Calculated properties

MgZn2Te3(33-1) slab (Cc, #9)
functional: r2SCAN+rVV10
γ_surf: 0.44 J/m²

Hf6NiAl2 (P-62m, #189)
functional: r²SCAN
E_form: -0.37 eV per atom

BaCu3O4 (Cmmm, #65)
functional: r²SCAN
remark: the magnetic order is undecided
net spin moment: 0.12 Bohr magnetons per atom

Ta3BC2 (Cmcm)
functional: r²SCAN
crystallographic density Dx: 14.25 g/cm3
energy of cohesion: 8.30 eV per atom
N(EF): 0.213 per eV per atom

Ti4Cr2Ge5 (Ibam, #72), double counting: fixed, bands: r2scan, kelvin: 600
functional: r2SCAN+DMFT at 600 K with a fixed double counting, paramagnetic
energy gap from paramagnetic DMFT: 0.0 eV
ratio of the DMFT effective mass to the band mass: 1.27
γ_DMFT per f.u.: 22.2 mJ/(mol K²)
largest PM-state long-lived site magnetic moment along one axis calculated with DMFT: 0.36 μB
maximum root-mean-square z component of the instantaneous local moment in DMFT: 1.96 μB

Y2Ir2O7 (Fd-3m)
functional: r²SCAN
E_form: -2.30 eV per atom

ZnCr2Se4 (Fd-3m)
functional: r²SCAN
bulk elastic modulus: 78 GPa
lab value: bulk modulus 74.2 GPa (powder, 300 K, synchrotron XRD in diamond anvil cell)

Hf2Bi (I4/mmm)
functional: r2SCAN+D4
net spin moment: 0.00 Bohr magnetons per atom

kesterite Cu2ZnGeS4 (I-4)
functional: HSE06
calculated band-gap energy: 1.95 eV
lab value: band gap 2.25 eV (single crystal, spectroscopic ellipsometry at room temperature)

Ba3CaO4(100) slab (Amm2, #38)
functional: r²SCAN
γ_surf: 0.38 J/m²

Cd3In2S6 (R3, #146)
functional: r2SCAN+rVV10
calculated band-gap energy: 1.67 eV

Mg2Al2Te2S3 (P-3m1)
functional: HSE06
calculated smallest valence-to-conduction band separation at the same k-point: 3.70 eV

MgMn2O4 (I41/amd)
functional: r²SCAN
crystallographic density Dx: 4.33 g/cm3
decomposition energy ΔEd (compound minus competing phases): -4 meV per atom
energy of cohesion: 5.15 eV per atom

Co3In2O8 (C2/m, #12), j: 1.1, double counting: fixed, bands: r2scan, kelvin: 600
functional: r2SCAN+DMFT at 600 K with J = 1.1 eV and a fixed double counting, paramagnetic
energy gap from paramagnetic DMFT: 0.0 eV
ratio of the DMFT effective mass to the band mass: 1.43
γ_DMFT per f.u.: 43.3 mJ/(mol K²)
largest PM-state long-lived site magnetic moment along one axis calculated with DMFT: 0.36 μB
maximum root-mean-square z component of the instantaneous local moment in DMFT: 1.254 μB

Cr3Rh3S8 (P-1)
functional: r²SCAN
bulk elastic modulus: 99 GPa

orthorhombic LaFeO3
functional: r2SCAN+U
E_form: -2.85 eV per atom
lab value: formation enthalpy -1351 kJ/mol (compiled experimental thermochemistry)